Simulation summary

MACE-MPA-0 (machine-learned potential) run on vacancy-ordered double perovskite rubidium hexachlorostannate, +3% uniaxial strain along [110] finished: strain energy Es = 0.936 meV atom⁻¹, axial stress under uniaxial loading (tensile positive) = 0.304 GPa
PBE+D3(BJ) run on ordered Cd0.25Zn0.75S0.75Se0.25 [P3m1], +1.5% biaxial strain in the (0001) plane finished: calculated band gap = 1.40 eV
HSE06@PBE run on AlN [F-43m], -0.8% biaxial strain in the (110) plane finished: calculated band gap = 4.56 eV [lab value: unstrained AlN (zincblende, F-43m): band gap = 5.34 eV]
PBE0 run on ordered PbZr0.5Ti0.5O3 [Pmm2] finished: calculated band gap = 4.11 eV
PBEsol run on Heusler Co2FeGe [Fm-3m] finished: mass density = 8.998 g/cm3, average distance from each atom to its closest neighbor = 2.453 Å, unit cell dimension a = 5.666 Å, average distance from the Fe site to its 8 nearest neighbors = 2.453 Å [lab value: a = 5.738 Å (Heusler)]
PBE run on rock-salt yttrium bismuthide [Fm-3m] finished: electronic density of states near the Fermi level (within about 0.2 eV) = 0.151 states/eV per atom, ⟨vF⟩ = 6.989 10⁵ m/s, orientationally averaged unscreened plasma frequency = 2.426 eV, ρ × λ (directional average) = 59.71 10⁻¹⁶ Ω m²
PBE run on ordered Hf0.5Zr0.5Si0.5Ge0.5O4 [I-4m2] finished: unit cell dimension a = 6.714 Å, lattice parameter c = 6.164 Å, mass density = 5.957 g/cm3, average distance from each atom to its closest neighbor = 1.775 Å, min. O–1NN distance = 1.647 Å, longest O–X distance (X = first-shell neighbor) = 1.755 Å
r²SCAN run on K4HgP2 [R-3m] finished: V/N = 35.7 A^3/atom [lab value: volume = 35.78 Å³/atom (diffraction)]
HSE06 run on AgCuIn2Se4 [Aem2] finished: calculated band gap = 0.00 eV [lab value: AgCuIn2Se4 (alloy, I-42d): band gap = 1.14 eV (film, optical absorption)]
SevenNet-l3i5+D3(BJ) (machine-learned potential) run on BiTaO4 [Cmc21], -0.75% uniaxial strain along [100] finished: V/N = 13.9 A^3/atom [lab value: unstrained BiTaO4 (Pnna): volume = 13.72 Å³/atom (diffraction)]
MACE-MPA-0 (machine-learned potential) run on ScLaSi2O7 [C2] finished: lowest optical phonon frequency at Γ (imaginary shown as negative) = 79.08 1/cm
r²SCAN run on hydrogen [Cmmm] finished: calculated band gap = 9.00 eV [lab value: H2 (solid, P63/mmc): optical gap = 11.1 eV (solid hydrogen, absorption edge, approximate)]
LDA run on LiZnH2 [P4/mmm] finished: electronic density of states near the Fermi level (within about 0.2 eV) = 0.157 states/eV per atom, ⟨vF⟩ = 9.181 10⁵ m/s
PET-MAD-S 1.6 (machine-learned potential) run on rhodium germanide [Pm-3m] finished: V/N = 14.1 A^3/atom [lab value: RhGe (Pnma): volume = 15.01 Å³/atom (diffraction)]
PBE run on Fe2Co3Ag3 [P4mm] (remark: doubtful) finished: near-EF spin polarization = -52.03 %
SevenNet-l3i5 (machine-learned potential) run on VNbO4 [Cmmm], -1% biaxial strain in the (010) plane finished: strain energy Es = 4.041 meV atom⁻¹, mean biaxial stress (tension positive) = -5.665 GPa
PBE+U run on MgGd2IrO6 [P2_1/c] finished: unit cell dimension a = 5.394 Å, length of lattice vector b = 5.759 Å, lattice parameter c = 9.410 Å, angle β between the conventional lattice vectors a and c = 124.5 degrees
PET-OMat-S (machine-learned potential) run on B-phase vanadium dioxide finished: V/N = 12.0 A^3/atom [lab value: volume = 11.42 Å³/atom (diffraction)]
r²SCAN run on manganese diboride [P6/mmm], -2.4% biaxial strain in the (11-20) plane (remark: not the ground state) finished: electronic density of states near the Fermi level (within about 0.2 eV) = 0.431 states/eV per atom, ⟨vF⟩ = 3.940 10⁵ m/s, near-EF spin polarization = 27.28 %, maximum atom-resolved spin moment = 2.543 μ_B [lab value: unstrained MnB2 (P6/mmm): ordered moment = 2.6 μB (powder, for Mn, neutron diffraction)]
PBE+D3(BJ) run on indium(III) phosphide [P6_3/mmc] finished: electronic density of states near the Fermi level (within about 0.2 eV) = 0.365 states/eV per atom, ⟨vF⟩ = 6.577 10⁵ m/s, Voigt–Reuss–Hill shear modulus = 29.67 GPa, Hill Young's modulus EH = 79.23 GPa, total energy per atom referenced to the wurtzite (B4) structure = 229.3 meV atom⁻¹ [lab value: InP (F-43m): shear modulus = 34 GPa; InP (zincblende, F-43m): Young's modulus = 93.8 GPa (isotropic polycrystal average)]
MS2 run on CuSnZnO3 [P4mm] (remark: doubtful) finished: electronic density of states near the Fermi level (within about 0.4 eV) = 0.235 states/eV per atom
SevenNet-l3i5 (machine-learned potential) run on MnFe2Pt4Ni5 [Pmmm], -2% uniaxial strain along [100] finished: V/N = 12.9 A^3/atom
r²SCAN run on ordered HgS0.5Se0.5 [P-4m2], +1% uniaxial strain along [001], other dimensions held (remark: without LO-TO splitting) finished: highest optical phonon frequency at Γ = 221 1/cm
PBE run on ordered Hf0.25Zr0.75O2 [Pmm2], +0.5% biaxial strain in the (010) plane finished: unit cell dimension a = 3.635 Å, length of lattice vector b = 7.204 Å, lattice parameter c = 5.305 Å, mass density = 6.934 g/cm3, average distance from each atom to its closest neighbor = 2.072 Å, min. Hf–1NN distance = 2.067 Å